Simulation summary

Formula; Space group; expt.; Theory; Remark; Volume [Å³/atom]
orthorhombic Au₅Ru; Cmmm, no. 65; -; HSE06; doubtful: the cell isn't fully relaxed; 17
monoclinic Ni₃Sn₄; C2/m, no. 12; volume = 17.86 Å³/atom (diffraction); PBEsol; -; 17
Mg2CdZn2Se5; I-4m2; -; r2SCAN; -; 25
monoclinic CsLi₂RbS₄Zn₂; C2, no. 5; -; HSE06; -; 23